Formula & Space group & Case & expt. & Method & Remark & Result \\
\hline
Cr1 Si1 Te3 & R-3, no. 148 & neutral interstitial silicon, 30-atom simulation cell & - & rev-vdW-DF2 & - & maximum atomic displacement in the host lattice 0.230 Å \\
WSiGe & Pmmn & (010) surface, 16.1 Å film & - & DFT-PBEsol & doubtful: it includes the strain energy of another functional's geometry & surface formation energy 2.25 J m⁻² \\
ordered LiCl$_{0.8}$Br$_{0.2}$ & Immm, no. 71 & neutral interstitial chlorine, 30-atom simulation cell & - & DFT-PBEsol & - & M$_{tot}$ per cell 1 Bohr magnetons; largest local spin magnetic moment μ$_{spin}$ 0.213 Bohr magnetons \\
Zr2Ti3N5 & R-3m & Sn substituting for Ti (site 1 of 2), 1 in 12 & - & DFT-PBEsol & - & ΔE$_{sub}$ 6.50 eV \\
intermetallic PdNi(11-20) surface & R-3m, no. 166 & film thickness 4.0 Å & - & DFT-PBE & - & average distance from each atom to its closest neighbor 2.503 Å; slab thickness between the outermost nuclei 2.727 Å; shortest interatomic contact 2.303 Å \\
S-MgCuAl$_2$ & - & - & formation enthalpy -63.3 kJ/mol & PET-MAD-S 1.6 (machine-learned potential) & - & ΔE$_f$ -0.18 eV per atom \\
C1 Hf1 Mo1 N1(11-20) surface & P3m1, no. 156 & film thickness 5.9 Å & - & DFT-PBEsol & - & E$_{vac}$ − E$_F$ 3.98 eV \\
In2Ga2As3Sb & Cm & - & - & DFT-PBEsol & - & B$_0$ 58 GPa \\
indium sulfide InS & Fm-3m, no. 225 & - & - & DFT-r2SCAN & - & density of states within about 0.4 eV of the Fermi energy 0.424 states/eV per atom \\
Pt1 S3 Se3 Sn2 & Cm, no. 8 & - & - & HSE06@PBE & - & calculated min. direct gap 1.808 eV \\
α-SnO & P4/nmm, no. 129 & substitutional bismuth on the tin site, site fraction 1/16 & - & rev-vdW-DF2 & - & density of states within about 0.4 eV of the Fermi energy 0.094 states/eV per atom \\
Al1 Ga1 N6 Sc3 Y1 & C2, no. 5 & - & - & MACE-MPA-0 (machine-learned potential) & - & ΔE$_f$ -1.36 eV per atom \\
GaPO4 & I-4 & (100) surface, 7.5 Å film & - & MS2 & - & ionization energy 8.63 eV \\
ferroelectric LiTaO3 & R3c & - & band gap 4.7 eV & HSE06@PBE & - & calculated energy gap 5.65 eV \\
wurtzite ZnS & P63mc & N substituting for S, 1 in 18 & undoped ZnS (2H, P63mc): band gap 3.91 eV (2 K, gap at Gamma) & DFT (LDA) & - & calculated largest energy gap near the Fermi level 1.834 eV; calculated electronic gap between occupied and empty levels 0.000 eV \\
Co3 Ge1 Hf1 Si3 Ti1 & Pm, no. 6 & - & - & DFT (LDA) & doubtful: it includes the strain energy of another functional's geometry & ΔE$_f$ -0.52 eV per atom \\
Mo1 Nb1 S2 Se2 & P-6m2, no. 187 & neutral selenium-on-molybdenum antisite, 24-atom simulation cell, with respect to the elemental phases & - & r²SCAN+rVV10 & doubtful: it includes the strain energy of another functional's geometry & formation energy E$_f$ 5.52 eV \\
As3 B1 Ga1 In1 & P3m1, no. 156 & neutral gallium-on-indium antisite, 24-atom simulation cell, with respect to the elemental phases & - & AM05 & doubtful: it includes the strain energy of another functional's geometry & formation energy E$_f$ -0.46 eV \\
ordered In$_{0.5}$Ga$_{0.5}$Se & R3m, no. 160 & - & - & DFT-HSE06 & - & calculated energy gap 0.98 eV \\
zirconium tantalum carbide ZrTa$_2$C$_3$ & P-3m1, no. 164 & (10-10) face, film thickness 11.0 Å & - & DFT-PBEsol & - & average distance from each atom to its closest neighbor 2.115 Å; slab thickness between the outermost nuclei 9.783 Å; shortest interatomic contact 1.997 Å \\
yttrium scandium gallium nitride Y$_2$ScGaN$_4$ & R3m, no. 160 & substitutional lead on the gallium site, site fraction 1/4 & - & DFT (LDA) & doubtful: it includes the strain energy of another functional's geometry & ΔE$_{sub}$ 2.52 eV \\
wurtzite GaN & P63mc & (10-10) surface, 8.3 Å film & bulk GaN (wurtzite, P63mc): band gap 3.4 eV (optical) & HSE06@PBE & - & calculated min. direct gap 2.863 eV \\
ZrRuN2 & R-3m & (11-20) surface, 9.9 Å film & - & r²SCAN+rVV10 & doubtful: it includes the strain energy of another functional's geometry & surface formation energy 3.41 J m⁻² \\
intermetallic Au$_2$AlSn & P-6m2, no. 187 & - & - & SevenNet-0 (machine-learned potential) & doubtful: it relaxed to a cell whose proportions differ from the given one's by over 8% & arithmetic mean of the Voigt and Reuss shear moduli 3.97 GPa; E$_{Hill}$ 11.71 GPa; C$_{11}$ 73.65 GPa; C$_{12}$ 72.14 GPa; C$_{13}$ 75.06 GPa; C$_{33}$ 96.79 GPa \\
cadmium tin sulfide CdSnS$_2$ & R3m, no. 160 & 2D sheet, 2 monolayers & - & PBE+D3(BJ) & - & cleaving energy 0.39 J m⁻² \\
C2 Ge2 Pb1 Si3 & Cmm2, no. 35 & - & - & DFT-PBE & - & density of states within about 0.4 eV of the Fermi energy 0.288 states/eV per atom \\
cadmium mercury zinc sulfide CdHgZn$_3$S$_5$ & R3m, no. 160 & (11-20) face, film thickness 3.9 Å & - & DFT-PBEsol & - & CBM depth below vacuum 3.70 eV \\
Cd5SeTe4 & R3m & (010) surface, 6.8 Å film & - & DFT-PBEsol & - & CBM depth below vacuum 3.85 eV \\
epsilon-InSe & - & - & a = 4.005, c = 16.64 Å (X-ray diffraction); InSe (phase not stated): density 5.55 g/cm³ & PBE+D3(BJ) & - & cell parameter a 4.038 Å; unit cell dimension c 16.61 Å; D$_{calc}$ 5.487 g cm⁻³; average distance from each atom to its closest neighbor 2.662 Å; mean spacing of neighbouring layers 8.307 Å \\
scandium niobium boride ScNbB$_2$ & Pmn2$_1$, no. 31 & - & - & DFT-PBE & - & density of states within about 0.4 eV of the Fermi energy 0.550 states/eV per atom \\
antifluorite K$_2$S(111) surface & - & film thickness 8.3 Å & - & HSE06@PBE & - & CBM depth below vacuum 0.97 eV \\
frohbergite (FeTe$_2$) & - & (010) face, film thickness 15.4 Å & - & DFT-PBEsol & - & E$_{vac}$ − E$_F$ 4.79 eV \\